| Formula | Symmetry | System | Functional | Remark | Result | experimental value |
|---|---|---|---|---|---|---|
| Li2AuGe | F-43m | - | DFT-PBE | - | atomic volume 15.4 A^3/atom | volume 14.68 Å³/atom (diffraction) |
| GaTh | Pm-3m | - | DFT-r2SCAN | - | atomic volume 25.3 A^3/atom | GaTh (Pnma): volume 25.58 Å³/atom (diffraction) |
| GaN6Sc2Y3 | P4mm | - | DFT-PBE | - | atomic volume 13.1 A^3/atom | - |
| N2Se2VW | P4/mmm | +1.5% biaxial strain in the (001) plane | DFT-PBE | doubtful: the average over energy may be far from the value at the Fermi level itself, and can even change the other way | density of electronic states g(E) within roughly 0.2 eV on either side of the Fermi level 0.593 states/eV per atom; near-E_F spin polarization 18.34 % | - |
| KI | Fm-3m | at 3 GPa | r2SCAN+D3(BJ) | - | electron effective mass m* 0.47 m0 | KI (rock salt, Fm-3m) at ambient pressure: electron mass 0.54 m_e (polaron mass) |
| TlMnF3 | Pm-3m | on the lattice of KMnF3 | DFT (LDA) | - | net magnetic moment μ 1.00 Bohr magnetons per atom | - |
| Se8Ti5Tl | C2/m | - | DFT-PBE | - | unit-cell edge length a 18.91 Å; unit cell dimension b 3.575 Å; c 9.236 Å; volumetric mass density 5.911 g/cm3; average nearest-neighbor distance 2.606 Å; angle β between the conventional lattice vectors a and c 104.5 degrees | a = 18.773, b = 3.583, c = 9.107 Å (diffraction, on the paper's own axes) |
| TaNbC2 | P-6m2 | +3% uniaxial strain along [11-20], other dimensions held | DFT-PBEsol | doubtful | total energy per atom referenced to zero strain 11.07 meV per atom | - |